Simulation summary

## Cl₆Cs₂Hf [Fm3̄m, cubic]
HSEsol results
calculated band gap: 5.5 eV
observed: optical gap = 5.6 eV (powder, photoluminescence excitation maximum of the intrinsic 375 nm emission)

## Ba₃MnSe₅ [I4/mcm, tetragonal]
r2SCAN+rVV10 results
calculated band gap: 0.2 eV

## Al₂Ca₄O₁₁Si₂ [C2, monoclinic]
hybrid DFT (HSE06) results
calculated band gap: 6.6 eV

## PdSb₄Ti [I422, tetragonal]
DFT (r2SCAN) results
calculated band gap: 0.0 eV